* InSbTe3 (R3m, no. 160), free-standing 2D crystal, layer count 2: PBE+D3(BJ) (remark: doubtful) work function 4.49 eV
* GaInPAs(010) (Cm, no. 8), film 6.2 angstroms in thickness: PBE mean distance to the closest neighbouring atom 2.461 Å, extent of the slab's atomic coordinates along the surface normal 4.831 Å, min. internuclear distance 2.350 Å
* Al4P3As (P-4m2, no. 115), neutral V_As center, +1.5% biaxial strain in the (001) plane, 32-atom supercell: PBEsol calculated ε(lowest unoccupied) − ε(highest occupied) 0.000 eV
* MoW(010) (Cmmm, no. 65), film 6.7 angstroms in thickness: PBEsol (remark: doubtful: it includes the strain energy of another functional's geometry) surface energy per unit area 3.41 J m-2
* PtRuO4(100) (Cmmm, no. 65), film 9.7 angstroms in thickness: PBE surface energy per unit area 1.09 J m-2
* WReSn2S8, free-standing 2D crystal: rev-vdW-DF2 DOS near EF (about ±0.4 eV) 0.306 states/eV per atom
* titanium disilicide, thin film exposing the (100) face, t ≈ 7 Å, outermost Ti atoms replaced with Zr: WC DOS near EF (about ±0.2 eV) 0.653 states/eV per atom
* InBP2 (R3m): PBEsol DOS near EF (about ±0.2 eV) 0.110 states/eV per atom
* hafnium orthosilicate (Pmn2_1, no. 31): PBEsol K0 244 GPa
* Zn2BeS2Te(010) (Imm2, no. 44), film 3.9 angstroms in thickness: r2SCAN mean distance to the closest neighbouring atom 2.217 Å, extent of the slab's atomic coordinates along the surface normal 4.761 Å, min. internuclear distance 2.113 Å
* ZnMgO2 (P3m1, no. 156), neutral V_Zn center, 36-site supercell: BLYP calculated largest Eg near the Fermi energy 2.066 eV, calculated ε(lowest unoccupied) − ε(highest occupied) 0.000 eV [measured: Mg0.5Zn0.5O (alloy): band gap 4.5 eV (film)]
* chalcopyrite copper gallium disulfide (I-42d, no. 122): PBEsol unit cell dimension a 5.312 Å, cell parameter along the c axis 10.54 Å [measured: a = 5.349, c = 10.47 Å (chalcopyrite)]
* iron monoantimonide(10-10) (P6_3/mmc, no. 194), film 3.4 angstroms in thickness: PBEsol DOS near EF (about ±0.2 eV) 1.182 states/eV per atom, DOS spin polarization near EF -84.09 %, maximum spin magnetic moment on a single atom 2.337 μ_B
* 3R-niobium(IV) selenide: PBE+D3(BJ) unit cell dimension a 3.416 Å, cell parameter along the c axis 18.57 Å, density 6.658 g/cc, mean distance to the closest neighbouring atom 2.590 Å, mean layer spacing 6.190 Å [measured: a = 3.45 Å (3R); NbSe2 (2H, P63/mmc): density 6.3 g/cm³]
* SnGe2Si3N8 (Pm, no. 6): PET-OMAD-S (machine-learned potential) K0 151 GPa
* zinc-blende ZnSe (F-43m): PET-OMAD-S (machine-learned potential) volume per atom 22.4 Å^3/atom [measured: volume 22.55 Å³/atom (diffraction)]
* GeC7 (P-43m, no. 215), neutral V_C center (next to 3 C and 1 Ge), in the germanium-rich limit, using a cell of 32 atoms: LDA (remark: doubtful) formation enthalpy 0.24 eV
* GaInN2 (P3m1, no. 156), neutral V_Ga center (site 1 of 3), 36-atom supercell, referenced to the pure elements: MACE-MPA-0 (machine-learned potential) formation enthalpy 6.08 eV
* Si7C (R3): PBE (remark: doubtful) DOS near EF (about ±0.4 eV) 0.152 states/eV per atom
* Pt5S7Se3 (P3m1, no. 156): rev-vdW-DF2 E_f -0.44 eV per atom
* MoWC2 (Pmm2, no. 25), P_C center (next to 4 Mo and 2 W), 12.5% P substitution: PBEsol DOS near EF (about ±0.4 eV) 0.190 states/eV per atom
* Hf4CN3 (Cmmm, no. 65), Mo_Hf center (next to 2 C and 4 N), 1 of 16 replaced: r2SCAN unit cell dimension a 6.417 Å, unit-cell parameter b 9.061 Å, cell parameter along the c axis 3.204 Å, ⟨d⟩ from the doped site to its 6 NNs 2.296 Å, relative change in mean atomic volume -0.725 %
* Zr2Hf3S10 (C2/m, no. 12): r2SCAN+D3(BJ) hole effective mass (harmonic mean over directions) 0.787 m_0
* beryllium(11-20) (P6_3/mmc, no. 194), film 6.8 angstroms in thickness: r2SCAN (remark: doubtful: it includes the strain energy of another functional's geometry) surface energy per unit area 2.15 J m-2 [measured: Be (hcp, P63/mmc): mean surface energy 1 J/m²]